Computed values

Formula & Space group & System & Theory & Remark & Result & experiment \\
\hline
Co₃IrAl₂Ga₂ & Pmmm & - & PBEsol+SOC & - & mean density of states in a window of roughly ±0.4 eV centred on EF 0.500 states/eV per atom; largest local spin magnetic moment μ_spin 0.144 μB; maximum absolute local orbital moment 0.003 μB & - \\
SnPb₄HgSe₆ & C2 & - & r²SCAN & - & density ρ 7.923 g/cm^3; average nearest-neighbor distance ⟨dNN⟩ 2.916 angstrom; unit-cell edge length a 7.472 angstrom; cell parameter along the b axis 12.89 angstrom; length of lattice vector c 7.506 angstrom; conventional unit cell angle β 109.8 ° & - \\
Ba₄Ag₂O & P2₁/m & - & PBEsol & without LO-TO splitting & highest-frequency Γ mode without LO–TO splitting 292 cm^-1 & - \\
ordered Mg₀.₇₅Zn₀.₂₅Cu₂ & Cm & neutral V_{Cu} (site 2 of 6), 36-site supercell, all Δμ = 0 relative to the elemental phases & PET-OMat-S (machine-learned potential) & - & formation energy E_f 1.02 eV & - \\
zircon-type ZrSiO₄ & - & Sc_{Zr}, doped with 12.5% scandium & r²SCAN & - & unit-cell edge length a 6.623 angstrom; length of lattice vector c 5.993 angstrom; mean distance between the dopant and its 8 nearest neighbours 2.230 angstrom; relative change in volume per atom 0.038 % & - \\
Zr₃Ir & I4̄2m & - & LDA & doubtful: it includes the strain energy of another functional's geometry & E_form -0.51 eV atom⁻¹ & - \\
V₄Ru₃Co & P4/mmm & (110)-oriented surface, 6.3 Å thick film & r²SCAN & doubtful & mean density of states in a window of roughly ±0.2 eV centred on EF 0.972 states/eV per atom; spin polarisation in the vicinity of the Fermi level 31.41 %; largest local spin magnetic moment μ_spin 1.569 μB & - \\
TaRuB & Pmma & neutral V_{B} (9-fold site), simulation box of 36 atoms & SOGGA11 & - & mean density of states in a window of roughly ±0.4 eV centred on EF 0.429 states/eV per atom & - \\
B8 MgTe & - & (112̄0)-oriented surface, 8.4 Å thick film & revTPSS & - & electron affinity 3.83 eV & - \\
Cr₂Rh₂C & R3̄m & - & MACE-MPA-0 (machine-learned potential) & - & E_form -0.14 eV atom⁻¹ & - \\
Ag₂CuAl & P4mm & Sn_{Al}, on 1 of 8 sublattice sites & optPBE-vdW & - & mean density of states in a window of roughly ±0.4 eV centred on EF 0.256 states/eV per atom & - \\
ordered LaAu₂Ga₁.₅Al₀.₅ & C222 & Pd_{Au} (site 2 of 3), on 1 of 12 sublattice sites & HSE06 & - & mean density of states in a window of roughly ±0.4 eV centred on EF 0.416 states/eV per atom & - \\
wurtzite-derived CdGeN₂ & - & - & SevenNet-0 (machine-learned potential) & - & E_form 0.00 eV atom⁻¹ & - \\
LaCuCdAs2 & P3m1 & Mg substituting for Cu, 1 in 6 & r²SCAN & - & substitutional energy -0.72 eV & - \\
Sr₂FeO₃ & Immm & (001)-oriented surface, 12.4 Å thick film & r2SCAN+rVV10 & - & WF 1.36 eV & - \\
SrTa4O11 & P6322 & V substituting for Ta (site 2 of 2), 1 in 8 & sX-LDA & - & calculated widest band gap in the vicinity of the Fermi level 3.716 eV; calculated energy gap between occupied and unoccupied states 3.716 eV & - \\
cristobalite-like GeSe₂ & I4̄2d & Re_{Ge}, on 1 of 10 sublattice sites & PBEsol & - & net spin magnetic moment per cell 1 μB; largest local spin magnetic moment μ_spin 0.471 μB & - \\
CaSnO₃ & Cmcm & (110)-oriented surface, 6.0 Å thick film & PBEsol & - & ionization potential 5.10 eV & CaSnO3 (Pnma): ionisation energy = 8.207 eV (film, 17 nm, in situ UPS) \\
NaSr₂RuO₆ & P2₁/c & neutral Na_{Ru}, 40-site supercell, all Δμ = 0 relative to the elemental phases & OFR2 & doubtful: it includes the strain energy of another functional's geometry & formation energy E_f 8.10 eV & - \\
Nb₁₁W & Immm & neutral V_{Nb} (site 3 of 5), simulation box of 36 atoms & HSE06 & - & mean density of states in a window of roughly ±0.4 eV centred on EF 1.093 states/eV per atom & - \\
TaMoAs4 & Cm & Nb substituting for Ta, 1 in 6 & r²SCAN & - & mean density of states in a window of roughly ±0.4 eV centred on EF 0.422 states/eV per atom & - \\
Ca₂Pt₃CuAl₄ & P4̄m2 & neutral Ca_{Pt} (5-fold site), 30-site supercell, all Δμ = 0 relative to the elemental phases & rev-vdW-DF2 & doubtful: it includes the strain energy of another functional's geometry & formation energy E_f 4.19 eV & - \\
CrWB8 & Pmmm & - & OFR2 & - & V/N 8.0 Å³/atom & - \\
Cs₂HgBr & Cmcm & - & PBEsol & - & E_form -1.03 eV atom⁻¹ & - \\